First-principles data

According to DFT (PBE), monoclinic AgCuF₄ (001) in P2₁/c (t_film = 8.0 Å) has a calculated band gap Eg of 0.0 eV.

According to HSEsol, monoclinic Nb₄As₃P in C2 has a calculated band gap Eg of 0.0 eV.

According to mBJ, orthorhombic Sn₂SiGeO₈ in Immm has a calculated band gap Eg of 3.3 eV.

At the HSEsol level, the (110) surface of TiPtSi in F-43m (10.4 Å film) (remark: doubtful: the step to a band edge, which was taken from another method's bands, may not hold here) shows a calculated band gap Eg of 0.5 eV.

At the LDA (VWN) level, hexagonal BN (boron nitride) in P6̄m2 shows a calculated band gap Eg of 4.2 eV. When BN (P-6m2) is measured, the optical gap is 6.04 eV (deep-UV cryogenic micro-photoluminescence of the exciton).

At the r2SCAN+rVV10 level, orthorhombic V₂Cl in C222 shows a calculated band gap Eg of 0.0 eV.

According to DFT (PBE), a (100) film of GaAlN2 (about 10 Å thick ({11-20} on the underlying hexagonal axes), with In for the outermost Al) has a calculated band gap Eg of 1.4 eV.

At the r2SCAN meta-GGA level, the (010) surface of WSiGe in Cmmm (15.9 Å film) shows a calculated band gap Eg of 0.0 eV.

According to PBE+D3(BJ), a sheet of MoSSe in Imm2 (1 layer) has a calculated band gap Eg of 1.6 eV. In the lab, MoSSe (Janus 1H monolayer, P3m1) shows an optical gap of 1.75 eV (monolayer, 77 K, photoluminescence).

At the HSEsol level, hexagonal Al₂B₂P₃N in P6̄m2 shows a calculated band gap Eg of 1.6 eV.

According to DFT (PBE), orthorhombic GeSc₂SeTe₃ (010) in Imm2 (t_film = 5.9 Å) has a calculated band gap Eg of 0.5 eV.

At the PBE0@PBE level, monoclinic TaNbO₅ (010) in Cm (t_film = 5.8 Å) shows a calculated band gap Eg of 5.2 eV.